| Formula | Space group | System | experimental value | Theory | Remark | Result |
|---|---|---|---|---|---|---|
| Sr<sub>4</sub>Bi<sub>6</sub>O<sub>19</sub> | I23 | - | - | r2SCAN | - | shear modulus 31 GPa; Young's modulus 78 GPa |
| V9W5Se24 | Pmm2 | - | - | r2SCAN | - | shear modulus 44 GPa; Young's modulus 105 GPa |
| RbBaHfTaO<sub>6</sub> | Cmcm | - | - | r2SCAN | - | bulk modulus 116 GPa |
| K<sub>2</sub>TiTe<sub>3</sub> | C2/m | - | - | r2SCAN+rVV10 | - | computed band gap 0.77 eV |
| KPb7Ti15TcO40 | Cm | - | - | r2SCANh | - | computed band gap 2.28 eV |
| Zr3AlSi5 | Cmcm | - | - | r2SCAN | - | shear modulus 97 GPa; Young's modulus 233 GPa |
| CsSc<sub>3</sub>Ru<sub>2</sub>Sn | I4/mmm | treated as non-magnetic | - | r2SCAN | - | density 4.69 g/cm³; cohesive energy 4.60 eV/atom; states at Fermi level 0.653 per eV per atom |
| Ni<sub>8</sub>IrAl<sub>8</sub>Si<sub>2</sub> | R3m | - | - | r2SCAN | - | bulk modulus 174 GPa |
| Ti9Ta3Pd2Au14C8 | P-3m1 | (0001) surface, slab: large | - | the study of adsorption in BEEF-vdW (on RPBE's structures) | - | spread of the adsorption energy of H over BEEF-vdW's ensemble 0.12 eV; spread of the adsorption energy of OH over BEEF-vdW's ensemble 0.21 eV; spread of the adsorption energy of H less that of OH over BEEF-vdW's ensemble 0.21 eV |
| Re<sub>5</sub>PtB(001) surface | Cmcm | - | - | r2SCAN | - | surface energy 2.98 J/m2 |
| PdSe | R-3m | - | PdSe (P42/mbc): volume = 19.50 Å³/atom (153 K, diffraction) | r2SCAN | - | volume 19.9 Å³/atom |
| TaW<sub>2</sub>B<sub>2</sub>(211) surface | P4/mbm | - | - | r2SCAN | - | surface energy 2.84 J/m2 |
| NiPt<sub>2</sub>Te<sub>2</sub> | R-3m | - | - | r2SCAN | - | shear modulus 40 GPa; Young's modulus 110 GPa |
| FeVO<sub>4</sub> | P-43m | - | FeVO4 (P-1): density = 3650 kg/m³, or 3.65 g/cm³ | r2SCAN | - | density 4.00 g/cm³; energy above competing phases 108 meV/atom; cohesive energy 5.51 eV/atom |
| BaSnAs2 | I4/mcm | - | - | r2SCAN+rVV10 | - | bulk modulus 45 GPa |
| NaHf<sub>2</sub>N<sub>3</sub> | P6<sub>3</sub>/mmc | - | - | r2SCAN | - | shear modulus 85 GPa; Young's modulus 214 GPa |
| In<sub>3</sub>SnTe<sub>3</sub>I<sub>2</sub> | P3m1 | - | - | HSE06 | - | computed least direct gap 1.26 eV; computed band gap with spin-orbit coupling 1.11 eV |
| Ca<sub>3</sub>LaH<sub>9</sub> | Cm | - | - | r2SCAN | - | shear modulus 35 GPa; Young's modulus 85 GPa |
| Lu<sub>2</sub>Y<sub>2</sub>ScGe<sub>3</sub> | R-3m | - | - | r2SCAN | - | net magnetic moment 0.00 μB/atom |
| Zr<sub>2</sub>Si<sub>3</sub> | Pmmn | - | - | PBEsol | - | net magnetic moment 0.00 μB/atom |
| Li2In | P6/mmm | - | - | r2SCAN | metallic, and in good metals electrons carry most of the heat | Debye mean of the sound speeds 2.85 km/s; highest sound speed in any direction 5.19 km/s; lowest sound speed in any direction 2.42 km/s; acoustic impedance of a polycrystal 16.0 MRayl; least lattice thermal conductivity at 300 K by Cahill's model 0.70 W/(m K) |
| Cu<sub>6</sub>Ge<sub>4</sub>Si<sub>6</sub>P<sub>12</sub>S | I-43m | - | - | r2SCAN+rVV10 | - | volume 17.6 Å³/atom |
| Ag3Cd2Al3 | P3m1 | - | - | r2SCAN | - | volume 17.7 Å³/atom |
| NaGa<sub>2</sub>Hf<sub>2</sub>N<sub>5</sub> | P6<sub>3</sub>mc | - | - | r2SCAN | - | volume 12.2 Å³/atom |
| Ta<sub>3</sub>Ga<sub>2</sub>Si<sub>4</sub>(001) surface | Fddd | - | - | r2SCAN | - | surface energy 2.28 J/m2 |
| Ba<sub>2</sub>(SO<sub>4</sub>)<sub>2</sub>·H<sub>2</sub>O | P3<sub>1</sub> | carriers: electrons | - | HSE06 | - | least vertical distance from the electrons' band to the next, near its edge, in HSE06, up to 5 eV 0.50 eV |
| Ti7TaC8 | Fm-3m | - | - | r2SCAN | - | density 6.19 g/cm³; energy above competing phases -2 meV/atom; cohesive energy 7.33 eV/atom; states at Fermi level 0.17 per eV per atom |
| B20 MnSi | P213 | - | ordered moment = 0.4 μB (cubic B20, for Mn, 0 K), saturation magnetisation = 0.188 T (field-induced saturation, low temperature) | r2SCAN | - | largest atomic moment 2.19 μB; magnetisation 1.00 T; size of the spin polarisation at Fermi level 67 %; lead of parallel spins over the best other order 59 meV per magnetic atom |
| La<sub>2</sub>Th<sub>2</sub>UO<sub>10</sub> | R-3m | - | - | r2SCAN | - | formation energy -3.88 eV/atom |
| Na<sub>2</sub>Zr<sub>6</sub>C<sub>5</sub>(0001) surface | P-3m1 | - | - | r2SCAN+rVV10 | - | surface energy 0.38 J/m2 |
| LiAlSiO<sub>4</sub> | Pc | - | - | r2SCAN | - | depth of the self-trapped hole's level 2.55 eV; hole self-trapping energy 1.03 eV; depth of the level of a hole self-trapped on O 2.55 eV |
| Bi<sub>2</sub>Cr<sub>5</sub>O<sub>18</sub> | P1 | - | - | r2SCAN+rVV10 | - | formation energy -1.67 eV/atom |